Calculated properties

Ni5Cu3In4 [P3m1], at 4 GPa / DFT (r2SCAN) / volume 13.6 A^3/atom
monoclinic vanadium ditelluride / r2SCAN+D3(BJ) / volume 24.3 A^3/atom
Bi2WO6 [C2/m], -4.5% uniaxial strain along [010] / GW (G0W0@r2SCAN) / computed minimum direct band gap 3.408 eV
GaMnIr2 [P4/mmm], up-up-down magnetic order / OFR2 / near-Fermi-level density of states (DOS, window half-width ≈ 0.4 eV) 0.455 states/eV per atom / DOS spin polarization near E_F 26.42 % / largest single-site spin moment (m_max) 3.552 μ_B / relative total energy (ferromagnetic start = 0) 21.45 meV per Mn atom
Cr3NbHf2N6 [P3m1], at 5 GPa / DFT (PBEsol) / computed VBM–CBM gap 0.00 eV
CoNiAgCu [Pmm2], +1% uniaxial strain along [001] / DFT (r2SCAN) / uniaxial stress (+ tensile, − compressive) 1.576 GPa
Sr2FeO4 [I4/mmm], ↑↑↓↓ / DFT (r2SCAN) / largest single-site spin moment (m_max) 3.294 μ_B [lab value: Sr2FeO4 (I4/mmm): ordered moment 2.65 μB (for Fe, 1.8 K, neutron powder diffraction)]
C10H8I2F2N2Pt [P-1], at 0.5 GPa / rVV10 / volume 12.8 A^3/atom
TiAg2Al [P4/mmm] / DFT (r2SCAN) / lowest optical-branch frequency at the BZ center (negative for an imaginary mode) 88.86 cm-1
CsLuTe2 [P6_3/mmc] / DFT (PBEsol) / elastic constant C13 19.39 GPa / elastic constant C33 59.46 GPa / elastic constant C44 20.61 GPa / Poisson's ratio from the Hill-averaged bulk and shear moduli 0.252 / polycrystalline longitudinal sound velocity 2.916 km s⁻¹ / polycrystalline transverse sound velocity 1.679 km s⁻¹
Ba2InP2 [Cmc2_1], (001)-plane biaxial strain: +0.5% / DFT (PBEsol) (remark: doubtful) / near-Fermi-level density of states (DOS, window half-width ≈ 0.2 eV) 0.328 states/eV per atom
ZrFeCo4 [F-43m], (001)-plane biaxial strain: -3.6% / PBEsol+DMFT / computed VBM–CBM gap 0.00 eV
K3Ca2F7 [I4/mmm] / PET-MAD-S 1.6 (machine-learned potential) / Voigt–Reuss–Hill shear modulus 25.02 GPa / VRH Young's modulus 63.71 GPa / elastic constant C11 112.4 GPa / elastic constant C12 12.74 GPa / elastic constant C13 17.42 GPa / elastic constant C33 101.5 GPa
InAlS2Se [Cmc2_1], (010)-plane biaxial strain: +1.5% / DFT-LDA / computed minimum direct band gap 1.518 eV
CoCu3 [I4/mmm] / hybrid DFT (HSE06) (remark: doubtful: it includes the strain energy of another functional's geometry) / formation energy 0.05 eV per atom
alpha-boron trioxide, uniaxially strained by -1.5% along [0001] / WC / computed minimum direct band gap 6.636 eV
WRu4NiAl2 [R-3m] / PBEsol+DMFT / highest long-lived on-site d-electron moment in the paramagnetic (PM) phase 0.235 μ_B / largest instantaneous d-electron local moment 1.468 μ_B / mass enhancement factor 1.351
CoGa2Al6 [P-62m] / WC / near-Fermi-level density of states (DOS, window half-width ≈ 0.2 eV) 0.300 states/eV per atom
CoPdSn6 [R-3] / SevenNet-0 (machine-learned potential) (remark: without LO-TO splitting) / highest optical phonon frequency at Γ 196 cm-1
Hf6PtSn [P3] / PET-MAD-S 1.6 (machine-learned potential) / Voigt–Reuss–Hill shear modulus 53.11 GPa / VRH Young's modulus 137.3 GPa / frequency of the highest optical mode at Γ in the computed cell 198.0 cm-1 / relative energy E_rel (reference: Pm-3 ordering) -11.08 meV per atom / Poisson's ratio from the Hill-averaged bulk and shear moduli 0.293 / polycrystalline longitudinal sound velocity 3.600 km s⁻¹
Hf6Zn4InPb [I4/mmm], +2% biaxial strain in the (001) plane / hybrid DFT (HSE06) / volume 19.9 A^3/atom
PbSn2Se3 [Immm], +0.75% biaxial strain in the (001) plane / DFT (r2SCAN) / first-shell Se bond distance (max.) 3.083 Å / ε_⊥ (normal to the (001) plane) -0.545 %
In2Ga2PSb3 [P3m1] / DFT (r2SCAN) / lattice constant a 4.361 Å / unit-cell parameter c 14.46 Å / calculated density 5.334 g/cm³ / average nearest-neighbor distance ⟨d_NN⟩ 2.652 Å / shortest center-to-vertex distance in the Ga coordination polyhedron 2.596 Å / first-shell Ga bond distance (max.) 2.680 Å
rock-salt ZnO [Fm-3m], -0.5% uniaxial strain along [111] / HSEsol (remark: doubtful) / harmonic average of the effective mass of holes over crystal directions 0.730 mₑ [lab value: unstrained ZnO (wurtzite, P63mc): hole mass 0.59 m_e (single value)]